First-principles data

layered perovskite Sr2MoO4 was studied in r²SCAN, where its volume equals 14.2 A^3/atom.
Ca2ZnN2 (I4/mmm) was studied in HSE06, where its heat of formation equals -0.67 eV per atom. In experiments on it, the formation enthalpy is -379 kJ/mol (298 K, calorimetry).
Within r2SCAN+D4, with independent particles, Sb4Se2S (R-3m) is found to have a k_film(193 nm) of 1.68 and a film refractive index at 193 nm of 0.90.
Ca5Nb4O15 (P-3c1) was studied in HSE06, where its heat of formation equals -3.03 eV per atom.
MgGaF5 (C2/c) was studied in r2SCAN0, where its volume equals 11.7 A^3/atom.
Within r²SCAN, Hf2Pd3P3 (Pnma) is found to have a magnetic moment of 0.00 μB per atom.
Within r2SCAN+rVV10, chalcopyrite magnesium silicon arsenide is found to have a lattice thermal conductivity along the most conductive direction at 300 K (BTE, r2SCAN) of 19.81 W/m-K and a ΔκL/κL from natural to isotopically pure composition (r2SCAN+vdW, 300 K) of 1.13 %.
Within r²SCAN, Pd4Sn (I4/m) is found to have an electrical resistivity of a square nanowire 8 nm wide at 300 K (r2SCAN) of 18.4 micro-ohm cm.
wurtz-stannite Cu2MgSiS4 was studied in r2SCAN, of the electrons alone, at long wavelengths, where its birefringence magnitude equals 0.081 and its refractive index n equals 2.454.
DyIr2Si2 (P4/nmm) (wavelength: 633, thickness: 10) was studied in r²SCAN, where its CIE 1976 colour parameter b* equals 5, its C* equals 5, its solar absorption efficiency of a flat surface equals 45 %, its light transmittance τv of a layer of thickness 10 nm under daylight illumination equals 30 %, its width of the spectral range with hyperbolic behavior equals 0.00 eV and its reflectivity difference ΔR between polarisations at λ = 633 nm equals 20 points.
InSbTe3 (R3m) was studied in r2SCAN+rVV10, where its phonon mean free path at which the normalized cumulative κL reaches 0.5 (BTE with r2SCAN, T = 300 K) equals 10.1 nm, its κL (avg., isotopically pure, 300 K, r2SCAN-BTE) equals 0.76 W/m-K, its Γ_4ph/Γ_total of heat-carrying phonons at 300 K (r2SCAN, BTE) equals 11.9 % and its lattice thermal conductivity along the most conductive direction at 300 K (BTE, r2SCAN) equals 0.98 W/m-K.
Within r²SCAN, Ti5Rh6Cu (Immm) is found to have a volume of 14.4 A^3/atom.
Within r2SCAN+DMFT at 600 K with U = 9 eV, J = 0.95 eV, a fixed double counting and no 4f levels on trivalent Ce, paramagnetic, from the conductivity under 0.5 eV, CeFe2Al8 (Pbam) (u: 9.0, j: 0.95, double counting: fixed, bands: r2scan, kelvin: 600, wavelength: 5000) is found to have a DMFT plasma frequency from the optical conductivity below 0.5 eV of 3.24 eV.
Within r2SCAN+rVV10, AuI (gold(I) iodide) (P42/ncm) is found to have a volume of 31.9 A^3/atom. Experimentally, it has a volume of 32.48 Å³/atom (diffraction).
Fe5Co (Cmmm) was studied in r2SCAN+DMFT at 600 K with a fixed double counting, where its thermoelectric power factor S²σ of the paramagnetic phase at 600 K from DMFT equals 0.0 μW/(cm K²).
Within a photodiode's simulation (drift-diffusion, with HSE06's gap and AMSET on r2SCAN's bands), Sr2YAg5Se6 (C2/m) is found to have a photodiode cut-off frequency of 2.38 GHz, an efficiency-bandwidth product of 2.38 GHz, a saturation photocurrent density of 196.6 A/cm² and a quantum efficiency η at λ = 355 nm of 100 %.
Within r2SCAN+rVV10, SnGe (F-43m) is found to have a modulus of rigidity of 36 GPa and a Young's modulus of 89 GPa.
Within Boltzmann equation in r2SCAN, La4In4O11 (P1) is found to have a wave-like tunneling fraction of the lattice thermal conductivity at 300 K from the Boltzmann transport equation with r2SCAN of 31.36 %, a ratio of κL in the most conductive direction to that in the least conductive at 300 K (Boltzmann transport, r²SCAN) of 1.13, a κ_lat along the lowest-conductivity axis (T = 300 K, BTE, r²SCAN) of 1.83 W/m-K, a r2SCAN BTE mode-averaged phonon linewidth normalized by frequency at 300 K of 5.17 % and an average lattice thermal conductivity at 300 K from the Boltzmann transport equation with r2SCAN of 1.94 W/m-K.
Within r2SCAN with independent particles and HSE06's gap, at 589 nm, ordoñezite (zinc antimonate) is found to have a double refraction at 589 nm (if that is longer than the direct-gap wavelength) of 0.075 and a n at 589 nm (for ħω < direct Eg) of 2.01.
Within r2SCAN+rVV10, Si2(CN2)N2 (Pba2) is found to have a volume of 12.7 A^3/atom.
Within r²SCAN, Ti4NbIn3 (P4/mmm) is found to have an RMS Fermi velocity vF,rms of 2.60 10⁵ m/s, a plasma energy along the a direction of 1.88 eV, a b-axis plasma energy ħω_p of 1.88 eV and a plasma frequency along the c axis of 2.20 eV.
V6Mo5Ir (Immm) was studied in r²SCAN, where its magnetic moment equals 0.00 μB per atom.
HfV2O6 (Pbcn) was studied in r2SCANh, where its theoretical bandgap energy equals 1.46 eV.
Within r²SCAN, MnFeB2 (Pmc21) is found to have a magnetic moment of 1.09 μB per atom. Experiment gives MnFeB2 (alloy, Pnma) a saturation moment per atom of 0.6816 μB (magnetometry).
Within r²SCAN, PrThCo4 (Pmmm) is found to have a volume of 18.9 A^3/atom.
The (021) surface of ScNiAl2 (Cmcm) (no spin) was studied in r²SCAN, where its vacuum work function equals 3.90 eV.
Ca3Bi4 (Cmcm) was studied in r²SCAN, where its theoretical bandgap energy equals 0.00 eV.
Sr4TiN4 (P-1) was studied in HSE06, where its theoretical minimum direct energy gap equals 2.17 eV and its bandgap calculated with spin–orbit coupling (SOC) equals 1.97 eV.
Within r2SCANh, InAl2Sb3 (Cc) is found to have a theoretical minimum direct energy gap of 1.76 eV, a bandgap calculated with spin–orbit coupling (SOC) of 1.54 eV, a mass density of 4.78 g cm⁻³ and an E_compound − E_competing phases of 3 meV per atom.
Within Boltzmann transport at a constant relaxation time (r2SCAN's bands fitted to HSE06's, with spin-orbit coupling), Bi2SnTe4 (R-3m) (temperature: 600, bands: hse06, doping: 20) is found to have a Seebeck coefficient at 600 K and a hole concentration of 10²⁰ cm⁻³ in the constant relaxation time approximation of 171 μV K⁻¹, an inertial (conductivity) effective mass at 600 K with 10²⁰ holes/cm³ of 0.17 m_e, a p-type Nv*K* at 600 K and a carrier density of 10²⁰ cm⁻³ of 11.0, a power factor S²σ at optimal hole doping at 600 K for a relaxation time of 10 fs of 59.3 μW/(cm K²), a (S²σ)_max for hole doping along the highest-PF axis (CRTA, τ = 10 fs, T = 600 K) of 71.4 μW/(cm K²) and a ratio of the maximum p-type power factor along the best axis to the worst-axis power factor at the same carrier concentration and 600 K of 1.7.
The (0001) surface of Mg2Ni3O8 (R-3m) (no spin) was studied in r2SCAN+U, where its surface energy per unit area equals 1.16 J m⁻².
Within HSE06, with r2SCAN's spin-orbit correction, BiAlTeCl4 (I-4) is found to have a theoretical absorber energy bandgap (Eg) in the photodiode of 1.49 eV.